Calculated properties

DFT-PBE gives Ge2 S1 Se1 (No. 25) a ΔE$_f$ of -0.21 eV/atom.

DFT-PBE predicts that Ba1 O6 Pb1 Sn2 (No. 38) (biaxially strained by -0.5% in the (001) plane) (remark: doubtful) has a harmonic average of the effective mass of holes over crystal directions of 1.401 mₑ.

HSEsol gives Hg2 Pb2 Se3 Te1 (No. 6) a calculated electronic band gap of 1.15 eV.

DFT-PBEsol gives Al5 Ni1 (No. 12) (uniaxial strain ∥ [100]: -3%) a mean density of states in a window of roughly ±0.2 eV centred on E$_F$ of 0.352 states/eV per atom.

DFT-PBEsol predicts that Li1 Mn2 Na1 O4 (No. 3) (uniaxial strain ∥ [001]: -1%) has a conduction-band effective mass of 1.66 mₑ.

DFT-PBE predicts that Mg5S4Se (R3m) has a conduction-band effective mass of 0.24 mₑ.

DFT-PBEsol gives CoNiGeSi (Pmm2) (+2.4% uniaxial strain along [001], other dimensions held) an average nearest-neighbour interatomic distance of 2.384 Å, a smallest first-neighbour distance of cobalt of 2.379 Å and a maximum first-shell Co–neighbour separation r$_{max}$ of 2.974 Å.

PBE+D3(BJ) gives Sb4S4BrI3 (Pm) a conduction-band effective mass of 0.34 mₑ.

DFT-r2SCAN predicts that Mg3Sb2 (P-3m1) (-2.25% biaxial strain in the (0001) plane, other dimensions held) has a strain energy of 10.71 meV atom⁻¹ and a mean in-plane normal stress in the tension-positive convention of -3.053 GPa.

rVV10 gives Al4 Rh1 Ru3 (No. 123) (P4/mmm configuration, 50% heteroatomic pairs) a volume of 13.7 Å³ per atom.

SevenNet-l3i5 (machine-learned potential) gives Pb2HfZrO6 (P4/mmm) a volume of 14.6 Å³ per atom.

DFT-r2SCAN gives Ge1 O6 Sb2 (No. 162) a volume of 13.1 Å³ per atom.

DFT (LDA) predicts that Al1 Sb1 (No. 216) has a Voigt–Reuss–Hill shear modulus of 30.52 GPa, a VRH-averaged elastic modulus E of 77.52 GPa, an elastic constant C$_{11}$ of 84.26 GPa, an elastic constant C$_{12}$ of 42.12 GPa and an elastic constant C$_{44}$ of 39.13 GPa. Experiment gives Al1 Sb1 (F-43m) a shear modulus of 31.9 GPa, a Young's modulus of 79.4 GPa (zincblende, isotropic polycrystal average), a C11 of 89.4 GPa (300 K), a C12 of 43.4 GPa and a C44 of 41.6 GPa (300 K).

DFT-PBE predicts that Al3 Cu1 Pt1 (No. 164) has a volume of 15.8 Å³ per atom.

PBE+D3 predicts that C8 Si7 Sn1 (No. 156) has a volume of 11.1 Å³ per atom.

r2SCAN+rVV10 predicts that Co1 Ir1 Si2 (No. 31) (remark: doubtful: it includes the strain energy of another functional's geometry) has a ΔE$_f$ of -0.57 eV/atom.

PBEsol+D3(BJ) predicts that As1 Cd2 I1 (No. 156) has a bulk modulus of 31 GPa.

rVV10 gives a sheet of ZrSe2 an EA of 5.16 eV.

DFT-PBEsol gives Ag1 Pt3 (No. 65) (remark: doubtful) a mean carrier speed at the Fermi energy of 4.577 10⁵ m/s.

MACE-MPA-0+D3(BJ) (machine-learned potential) predicts that Al3 Ga1 N4 (No. 6) (biaxially strained by +1% in the (010) plane) has a strain energy of 2.371 meV atom⁻¹ and a mean in-plane normal stress in the tension-positive convention of 3.576 GPa.

DFT (LDA) gives Au1 Ga1 Se1 Te1 (No. 24) a ΔE$_f$ of -0.21 eV/atom.

DFT-PBEsol predicts that a two-dimensional crystal of Br2 Cr1 Ga1 S2 (remark: doubtful) has an ionization energy of 5.78 eV.

DFT-PBEsol gives Al1 In1 (No. 166) (remark: doubtful) a total-energy difference E − E_P4/mmm of 16.77 meV atom⁻¹.

PBE+D3(BJ) gives As1 Ga1 In1 P1 (No. 160) a volume of 24.7 Å³ per atom.

DFT-PBEsol gives Au2 Cu1 Sn3 (No. 12) (uniaxial strain ∥ [010]: -1%) (remark: doubtful) a strain energy of 0.207 meV atom⁻¹.

GFN1-xTB (tight binding) gives Al3 As5 Ga2 (No. 5) a volume of 22.6 Å³ per atom.

rev-vdW-DF2 gives WHf3Se2Te6 (P3m1) a volume of 27.6 Å³ per atom.

WC gives Ga3Te2S (P-3m1) (P-3m1 order with 17% unlike pairs) a mean density of states in a window of roughly ±0.4 eV centred on E$_F$ of 0.377 states/eV per atom.

vdW-DF-C09 gives Al7 La1 N8 (No. 123) (remark: doubtful: it includes the strain energy of another functional's geometry) a ΔE$_f$ of -1.30 eV/atom.

DFT-PBEsol predicts that NbSSe (P-6m2) (remark: doubtful: it includes the strain energy of another functional's geometry) has a ΔE$_f$ of -1.00 eV/atom.

GLLB-SC predicts that TlBiBr4 (Cmmm) has a conduction-band effective mass of 0.47 mₑ.

DFT-PBE gives K2 Nb1 O6 Sb1 (No. 25) (remark: doubtful: it includes the strain energy of another functional's geometry) a ΔE$_f$ of -1.86 eV/atom.